Simulation summary

Formula, Symmetry, Theory, Result, lab value
cubic Cr4AlCuS8, F-43m, DFT (PBE), "mass density 3.731 g/cm^3; average distance from each atom to its closest neighbor 2.320 Å; length of lattice vector a 9.960 Å; ⟨d_NN⟩ (Al site, 4-fold coordination) 2.295 Å", "a = 9.941 Å (300 K, synchrotron powder XRD)"
cubic perovskite KPbBr3, Pm-3m, HSE06@PBE, theoretical direct band gap 2.234 eV, -